{"compound": "AuBe5-type ZrNi5", "space_group": "F-43m", "system": "-0.8% biaxial strain parallel to (111)", "method": "EAM (force field)", "mean atomic volume [A^3/atom]": 12.0}
{"compound": "Cd2SeTe", "space_group": "R3m", "method": "r²SCAN", "energy relative to the R-3m phase [meV per atom]": -138.4}
{"compound": "C3 Nb1 W1 Zr1", "space_group": "P3m1", "method": "GGA-PBE", "mean density of states in a window of roughly ±0.2 eV centred on E_F [states/eV per atom]": 0.358}
{"compound": "ordered NiGe0.5Si0.5", "space_group": "Pmc2_1", "method": "GGA-PBE", "mean density of states in a window of roughly ±0.2 eV centred on E_F [states/eV per atom]": 0.305}
{"compound": "Ge1 Pb1 Si14", "space_group": "P-42m", "method": "PET-OMAD-S (machine-learned potential)", "E_form [eV per atom]": 0.09}
{"compound": "rock salt PbTe", "space_group": "Fm-3m", "system": "+0.8% biaxial strain parallel to (111)", "method": "LDA", "length of lattice vector a [Å]": 6.405, "density [g/cm³]": 8.464, "mean NN distance [Å]": 3.203, "minimum distance from Te to its nearest neighbors [Å]": 3.203, "d_max from Te to its first coordination shell [Å]": 3.203, "out-of-plane strain normal to (111) [%]": -0.874, "experimental value": "unstrained PbTe (Fm-3m): a = 6.462 Å (298 K), density 8.2379 g/cm³ (single crystal, 303.2 K)"}
{"compound": "Ag1 O1 Rb1", "space_group": "I4/mmm", "method": "GGA-PBEsol", "mean atomic volume [A^3/atom]": 23.8, "experimental value": "volume 23.74 Å³/atom (diffraction)"}
{"compound": "Mn2Te3", "space_group": "R-3c", "system": "+1.6% biaxial strain in the (0001) plane", "method": "HSE", "theoretical band gap [eV]": 0.00}